First-principles data

## zinc-blende SnSi
PBEsol results
polycrystalline shear modulus in the Voigt-Reuss-Hill approximation: 38.26 GPa
Young's modulus (Voigt–Reuss–Hill average): 95.05 GPa
maximum phonon frequency at Γ (simulation cell): 343.2 1/cm
enthalpy of mixing ΔH_mix with respect to pure Fd-3m tin and Fd-3m silicon: 139.8 meV/atom
Voigt-Reuss-Hill Poisson ratio ν_VRH: 0.242
aggregate compressional wave velocity V_P: 4.988 km s⁻¹

## alpha-cristobalite SiO2 (space group P41212), at 6 GPa
PBEsol results
polycrystalline shear modulus in the Voigt-Reuss-Hill approximation: 40.51 GPa
Young's modulus (Voigt–Reuss–Hill average): 93.25 GPa
elastic constant C11: 95.03 GPa
elastic constant C12: 25.50 GPa
elastic constant C13: 23.75 GPa
experiment: SiO2 (P41212) at ambient pressure: C11 59.4 GPa (single crystal, Brillouin scattering), C13 -4.4 GPa (single crystal, Brillouin scattering); SiO2 (P43212) at ambient pressure: C12 3.8 GPa (Brillouin scattering); SiO2 (low cristobalite, P41212) at ambient pressure: Young's modulus 65 GPa (296 K); SiO2 (α-cristobalite, P41212) at ambient pressure: shear modulus 39.1 GPa (298 K, Voigt-Reuss-Hill average)

## GaBP2 (space group #115)
LDA results
polycrystalline shear modulus in the Voigt-Reuss-Hill approximation: 83.04 GPa
Young's modulus (Voigt–Reuss–Hill average): 203.6 GPa
elastic constant C11: 237.8 GPa
elastic constant C12: 41.23 GPa
elastic constant C13: 80.46 GPa
elastic constant C33: 239.5 GPa

## GaAl3N4 (space group #115)
PBEsol results
polycrystalline shear modulus in the Voigt-Reuss-Hill approximation: 115.4 GPa
Young's modulus (Voigt–Reuss–Hill average): 290.0 GPa
elastic constant C11: 393.1 GPa
elastic constant C12: 48.02 GPa
elastic constant C13: 156.4 GPa

## wurtzite zinc(II) sulfide (space group #186), pressure: 4 GPa
PBEsol results
polycrystalline shear modulus in the Voigt-Reuss-Hill approximation: 33.05 GPa
Young's modulus (Voigt–Reuss–Hill average): 89.00 GPa
elastic constant C11: 142.6 GPa
elastic constant C12: 78.61 GPa
elastic constant C13: 64.15 GPa
experiment: ZnS (P63mc) at ambient pressure: shear modulus 33.3 GPa (single crystal), Young's modulus 87.3 GPa (single crystal), C12 66.3 GPa, C13 50.9 GPa; ZnS (wurtzite (2H), P63mc) at ambient pressure: C11 124 GPa (single crystal, 298 K)

## Ti3MgB8 (space group #191)
PBEsol results
polycrystalline shear modulus in the Voigt-Reuss-Hill approximation: 234.9 GPa
Young's modulus (Voigt–Reuss–Hill average): 527.7 GPa
elastic constant C11: 612.4 GPa
elastic constant C12: 71.04 GPa
elastic constant C13: 79.76 GPa
elastic constant C33: 436.8 GPa

## Al2RuCo (space group #123)
PBEsol results
polycrystalline shear modulus in the Voigt-Reuss-Hill approximation: 123.9 GPa
Young's modulus (Voigt–Reuss–Hill average): 309.6 GPa
maximum phonon frequency at Γ (simulation cell): 422.0 1/cm
energy of mixing ΔE_mix (reference states: RuAl and CoAl, both in space group Pm-3m): -3.227 meV/atom
Voigt-Reuss-Hill Poisson ratio ν_VRH: 0.250
aggregate compressional wave velocity V_P: 7.177 km s⁻¹

## NbW2CN2 (space group #156)
PET-OMat-S (machine-learned potential) results
polycrystalline shear modulus in the Voigt-Reuss-Hill approximation: 196.7 GPa
Young's modulus (Voigt–Reuss–Hill average): 494.7 GPa
elastic constant C11: 616.3 GPa
elastic constant C12: 199.0 GPa
elastic constant C13: 180.7 GPa
elastic constant C33: 710.1 GPa

## diberyllium carbide (space group #225), +1.6% isotropic strain within the (001) plane
PBEsol results
polycrystalline shear modulus in the Voigt-Reuss-Hill approximation: 221.1 GPa
Young's modulus (Voigt–Reuss–Hill average): 474.7 GPa
strain energy per atom: 5.356 meV/atom
mean biaxial stress (tension positive): 9.030 GPa
Voigt-Reuss-Hill Poisson ratio ν_VRH: 0.074
experiment: unstrained Be2C (Fm-3m): Poisson's ratio 0.1 (ceramic, 298 K, hot pressed, 92% dense, 90-96% pure); unstrained Be2C (antifluorite, Fm-3m): Young's modulus 314 GPa (273 K)

## Zn2STe (space group #156), +1% isotropic strain within the (0001) plane
PBEsol results
polycrystalline shear modulus in the Voigt-Reuss-Hill approximation: 26.24 GPa
Young's modulus (Voigt–Reuss–Hill average): 68.22 GPa
elastic constant C11: 91.80 GPa
elastic constant C12: 40.04 GPa
elastic constant C13: 33.40 GPa

## zinc-blende CdSe (space group F-43m)
PBEsol results
polycrystalline shear modulus in the Voigt-Reuss-Hill approximation: 15.29 GPa
Young's modulus (Voigt–Reuss–Hill average): 41.82 GPa
elastic constant C11: 63.92 GPa
elastic constant C12: 46.70 GPa
elastic constant C44: 22.46 GPa
experiment: CdSe (F-43m): Young's modulus 53 GPa (film, on GaSb (211)B substrate, nanoindentation); CdSe (P63mc): shear modulus 15 GPa (polycrystal, 298 K)

## Lu2YB6 (space group #166)
PET-OMAD-S (machine-learned potential) results
polycrystalline shear modulus in the Voigt-Reuss-Hill approximation: 151.4 GPa
Young's modulus (Voigt–Reuss–Hill average): 364.7 GPa
maximum phonon frequency at Γ (simulation cell): 717.7 1/cm
energy of mixing ΔE_mix (reference states: YB2 and LuB2, both in space group P6/mmm): 8.620 meV/atom
Voigt-Reuss-Hill Poisson ratio ν_VRH: 0.204
aggregate compressional wave velocity V_P: 6.993 km s⁻¹